* C4H8N2S2 (C2/c, no. 15): r2SCAN+D3(BJ) me* 1.03 m_e
* Cu3TeS3F (R3m): PBEsol+D3 me* 0.47 m_e
* SrZnGe2O6 (R-3): mTASK me* 0.44 m_e
* GaInMgTe4 (I-4, no. 82): DFT-LDA me* 0.11 m_e
* V2O5 (P-1): HSE06+D3(BJ) me* 3.28 m_e
* Ag2BiI6In (R3, no. 146), at the lattice parameters of K2InBiI6: GGA-PBEsol me* 0.43 m_e
* S7Sn2Zn5 (R3m, no. 160): HISS (remark: doubtful: the gap is so narrow that the bands may be inverted) me* 0.87 m_e
* SiO2 (silica) (P6322, no. 182): r²SCAN me* 0.57 m_e; vs observed: SiO2 (amorphous): electron mass 0.5 m_e (film, tunnelling effective mass, thermally grown thin oxide, Fowler-Nordheim tunnelling)
* CdHgS4Zn2 (Pm, no. 6): HSE me* 0.16 m_e
* Ba4BiO8Y (Cmmm, no. 65): GGA-PBEsol me* 0.53 m_e
* C7H5IO2 (P21, no. 4), under 3 GPa pressure: rVV10 (remark: doubtful) me* 2.02 m_e
* AuBa2P (R3m, no. 160): N12 me* 0.43 m_e
* Hg3PbSe3Te (Pmm2, no. 25): r²SCAN me* 0.22 m_e
* Bi2O2Se (bismuth oxyselenide) (I4/mmm, no. 139), under +0.75% shear between [001] and [100]: LDA (VWN) me* 0.16 m_e; vs observed: unstrained Bi2O2Se (body-centred tetragonal, I4/mmm): electron mass 0.14 m_e (single crystal, in the basal plane, 10 K, ARPES)
* YAgSeTe (R-3m), on the lattice of LaAgSeTe: GGA-PBEsol (remark: doubtful) me* 0.59 m_e
* AlN (Fm-3m), +0.75% uniaxial strain along [001]: WC me* 0.40 m_e